First-principles data

GGA-PBEsol run on ordered CdSn0.5Ge0.5As2 (Aem2) finished: ΔE vs. I-4 order = 32.34 meV per atom
PBE+D3(BJ) run on ordered In0.125Ga0.875Te0.375Se0.625 (P3m1) (remark: without LO-TO splitting) finished: highest phonon wavenumber at q = 0 (without LO–TO splitting) = 298 cm-1
LDA run on Y2Sc4InN7 (Cm), -0.75% uniaxial deformation along [100] finished: mean atomic volume = 12.0 Å^3/atom
GGA-PBEsol run on In5Cl9 (R-3c), at p = 1.5 GPa finished: mean atomic volume = 24.9 Å^3/atom; vs experimental value: In5Cl9 (R-3c) at ambient pressure: volume 28.01 Å³/atom (diffraction)
GGA-PBEsol run on ordered Hf0.5Zr1.5MoN3 (P-3m1), (11-20) plane strained biaxially by -1% finished: lattice parameter a = 2.993 Å, unit-cell parameter c = 17.07 Å, ρ = 9.051 g/cm3, average nearest-neighbor distance = 2.218 Å, minimum first-shell coordination distance d_min of Zr = 2.280 Å, longest Zr bond length in the first coordination shell = 2.301 Å
AM05 run on BN (P6_3/mmc) finished: energy difference ΔE with respect to the wurtzite phase = 1672 meV per atom
vdW-DF run on MoReSe4 (P-6m2), lattice parameters set to MoReS4 values finished: DOS near EF (about ±0.2 eV) = 0.450 states/eV per atom
LDA run on rock-salt SnSb (Fm-3m), -1% uniaxial deformation along [001] finished: mean atomic volume = 27.3 Å^3/atom; vs experimental value: unstrained SnSb (Fm-3m): volume 28.79 Å³/atom (diffraction)
PET-MAD-S 1.6 (machine-learned potential) run on PdAuSn8 (C222), (010) plane strained biaxially by -0.8% finished: mean atomic volume = 24.7 Å^3/atom
MACE-MPA-0 (machine-learned potential) run on CaZn6O7 (Imm2) finished: incompressibility = 115 GPa
PBE+D3(BJ) run on skippenite (Bi2Se2Te) (R-3m), +0.8% uniaxial strain along [11-20] (remark: doubtful) finished: unit-cell parameter c = 28.78 Å; vs experimental value: unstrained Bi2Se2Te (tetradymite type, R-3m): a = 4.218, c = 29.24 Å
LDA run on SnZrWSe6 (P3m1) finished: DOS near EF (about ±0.2 eV) = 0.240 states/eV per atom
PET-OMat-S (machine-learned potential) run on Ti3Ni3SiGe2 (P-62m) finished: mean atomic volume = 13.7 Å^3/atom
optB88-vdW run on ordered In0.5Ga0.5Te, 2D sheet (remark: doubtful) finished: electron affinity (EA) = 4.09 eV
GGA-PBE run on t-HfO2, (001) plane strained biaxially by +1% finished: theoretical minimum direct band gap = 4.688 eV; vs experimental value: unstrained HfO2 (monoclinic, P21/c): smallest direct gap 5.61 eV (powder, 300 K, diffuse reflectance)
GGA-PBEsol run on Li2Sr2Mg2O5 (P-3m1) finished: theoretical Eg = 3.18 eV